Task: estimate the DD-r2SCANH with spin-orbit coupling result for Sb3AsO2S4 in P1.
Answer: calculated band gap 1.97 eV

Task: estimate the r2SCAN+rVV10 result for Cs6OTe2 in Fm-3m.
Answer: volume 41.1 Å³ per atom

Task: estimate the DFT-HSE06 result for stannite-type Cu2HgSnSe4.
Answer: calculated band gap 0.35 eV
Experimentally, Cu2HgSnSe4 (I-42m) has a band gap of 0.17 eV (tetragonal).

Q: What does DFT-r2SCAN give for Sr3Pd2Bi2S in R-3m?
A: The energy of formation is -1.18 eV per atom.

Q: What does DFT-r2SCAN give for orthorhombic Cu2Zn in Immm?
A: The volume is 12.1 Å³ per atom.

Task: estimate the r2SCAN+rVV10 result for CaCuO2 in P4/mmm.
Answer: net moment 0.00 μB per atom

Task: estimate the DFT-r2SCAN result for tetragonal PbYO2Cl in I4mm.
Answer: density 6.18 g/cm³, energy above competing phases 90 meV/atom and cohesive energy 5.32 eV/atom

Q: What does r2SCAN+rVV10 give for tetragonal K2TeI4 in P4/mmm?
A: The lowest optical vibration at Γ is 27 cm⁻¹ and the highest vibration at Γ, with the longitudinal shift is 166 cm⁻¹.

Task: estimate the DFT-r2SCAN result for trigonal Tl2MgS2 in P-3m1.
Answer: mean mass of the heavier carrier 0.45 mₑ

Q: What does linear response in PBEsol give for hexagonal ThMg2 in P6_3/mmc?
A: The electron-phonon coupling λ is 0.85.

Task: estimate the r2SCAN+rVV10 result for monoclinic KBr2Cl in C2/m.
Answer: lowest optical vibration at Γ 26 cm⁻¹ and highest vibration at Γ, with the longitudinal shift 249 cm⁻¹

Task: estimate the r2SCAN+rVV10 result for tetragonal LiCl2 in P4_2/mnm.
Answer: net moment 0.33 μB per atom

Task: estimate the BEEF-vdW result for orthorhombic YRhP in Pnma.
Answer: net moment 0.00 μB per atom

Task: estimate the DFT-r2SCAN result for Heusler LiPd2Ge.
Answer: energy of formation -0.58 eV per atom

Task: estimate the DFT-r2SCAN result for hexagonal ordered Na0.5Li0.5S in P6_3/mmc.
Answer: energy of formation -1.04 eV per atom

Task: estimate the DFT-r2SCAN result for orthorhombic calcium azide in Fddd.
Answer: electronic permittivity 3.05

Q: What does DFT-r2SCAN give for cubic LiFeAlSi in F-43m?
A: The calculated band gap is 0.00 eV.

Task: estimate the DFT-r2SCAN result for NaNO2 in Imm2.
Answer: net moment 0.00 μB per atom

Q: What does r2SCAN, for the best-conducting or the mean polarisation give for trigonal Li2MgSn3 in P-3m1?
A: The energy of the lowest plasmon for the best-conducting or the mean polarisation is 3.09 eV.

Task: estimate the DFT-PBEsol result for Th2Pb in I4/mcm.
Answer: logarithmic mean energy of the phonons that couple 8.4 meV and product of λ and the phonons' mean square energy 30 meV²

Task: estimate the anisotropic Eliashberg theory in r2SCAN result for cubic ordered Ba0.5Sr0.25Ca0.25 in Fm-3m.
Answer: superconducting temperature by anisotropic Eliashberg theory in r2SCAN 0.1 K

Task: estimate the DFT-r2SCAN result for monoclinic Ba3Tm2UO9 in C2/c (remark: 4f moments left out).
Answer: net moment 0.00 μB per atom

Task: estimate the DFT-PBEsol result for NaAu4Al4 in I422.
Answer: lowest optical vibration at Γ 38 cm⁻¹, highest vibration at Γ, without the longitudinal shift 387 cm⁻¹ and frequency of Na in step with its own copies 84 cm⁻¹

Task: estimate the DFT-r2SCAN result for HfTiZn in I4mm.
Answer: net moment 0.00 μB per atom

Q: What does DFT-r2SCAN give for HgPtS2 in P21/c?
A: The mean electron mass is 0.51 electron masses.

Q: What does a learned potential, harmonic, on a structure that the potential relaxed and DFT didn't give for monoclinic iodine pentoxide in C2?
A: The lowest optical phonon at Γ (negative if imaginary) by a learned potential is 65 cm⁻¹, the highest phonon at Γ without the LO shift by a learned potential is 862 cm⁻¹, the lowest phonon among the waves that double the cell (negative if imaginary) by a learned potential is -15 cm⁻¹, the most imaginary phonon (negative, or 0 if there is none) by a learned potential is -15 cm⁻¹ and the top of the phonon spectrum by a learned potential is 903 cm⁻¹.
In experiments on I2O5 (P21/c), the highest zone-centre phonon is 834 cm⁻¹ (Raman spectroscopy).

Task: estimate the DFT-PBEsol result for B2 PdBe in Pm-3m.
Answer: resistivity at 300 K 9.6 μΩ cm

Q: What does DFT-r2SCAN give for orthorhombic TlIn2Cl3 in Cmcm?
A: The hole mass in the heaviest direction is 2.08 mₑ, the density-of-states mass of the holes is 0.92 mₑ, the holes' distance to the next band at their edge is 0.95 eV, the holes' least distance to the next band, among the states near their edge is 0.66 eV and the mean hole mass within the layers is 0.34 mₑ.

Task: estimate the r2SCAN+rVV10 result for monoclinic RaTeI in P2_1/c.
Answer: energy of formation -1.72 eV per atom

Task: estimate the DD-RSH-CAM with spin-orbit coupling result for orthorhombic antimony trioxide in Pccn.
Answer: calculated band gap 3.84 eV
Experiment gives it an optical gap of 3.32 eV (taking the transition as direct, at an unstated temperature, by diffuse reflectance, on a powder).

Task: estimate the DFT-r2SCAN result for tetragonal ordered Hf0.2Zr0.8C in I4/m.
Answer: energy of formation -1.02 eV per atom

Task: estimate the DFT-r2SCAN result for rhombohedral LuMo6S8 in R-3.
Answer: spin polarisation of the current, negative for the minority spin 0.0 %, lowest plasma frequency of any direction 1.03 eV, highest plasma frequency of any direction 2.17 eV, resistivity times mean free path 46.8 10⁻¹⁶ Ω m², resistivity times mean free path, along the best axis 22.5 10⁻¹⁶ Ω m² and resistivity times mean free path, along the worst axis 101.8 10⁻¹⁶ Ω m²